DFT results

r²SCAN run on Nd5Hf3N8 (R-3m, #166) finished: V/N = 14.6 Å³ per atom
HSE06 run on Ca4MgO5 (C2/m) finished: calculated band-gap energy = 5.60 eV
r²SCAN run on C15 ZrFe2 (Fd-3m, #227) finished: shear modulus = 85 GPa, Young's modulus E = 211 GPa [measured: shear modulus 75.6 GPa (longitudinal and transverse sound velocities), Young's modulus 186 GPa (polycrystal, sound velocities)]
r2SCAN+DMFT at 300 K with a fixed double counting, paramagnetic run on Y2FeIr3 (P63/mmc, #194), double counting: fixed, kelvin: 300 finished: paramagnetic DMFT band gap = 0.0 eV, maximum persistent local moment μ_loc (one Cartesian component, paramagnetic DMFT) = 1.24 μ_B, largest DMFT instantaneous on-site magnetic moment (z component) = 2.23 μ_B
r²SCAN run on Ti5Fe3 (Immm), (010) surface finished: specific surface energy = 2.21 J/m²
HSE06 run on NaOCN (R3m, #160) finished: calculated band-gap energy = 5.96 eV
r²SCAN run on Fe14GaGe (Cmmm, #65) finished: calculated density = 8.02 g cm⁻³, formation energy with respect to competing phases = 28 meV per atom, atomisation energy per atom = 4.54 eV/atom, DOS at EF = 0.53 per eV per atom
HSE06 run on CdAl4P4Se (I-4, #82) finished: calculated smallest direct gap = 2.82 eV, calculated Eg (with SOC) = 2.54 eV
HSE06 run on KNaSe3 (Cmc21, #36) finished: calculated smallest direct gap = 1.55 eV, calculated Eg (with SOC) = 1.39 eV
r2SCAN+DMFT on the frontier bands at 600 K run on MgMo2O4 (Fd-3m), bands: r2scan, kelvin: 600 finished: z component of the instantaneous local moment in frontier-band DMFT = 2.92 μ_B
r2SCAN+U run on Ca3Mo2O7 (Cc, #9) finished: magnetic moment per atom = 0.00 μB per atom
r²SCAN run on La3Si2 (P4/mbm, #127) finished: shear modulus = 31 GPa, Young's modulus E = 80 GPa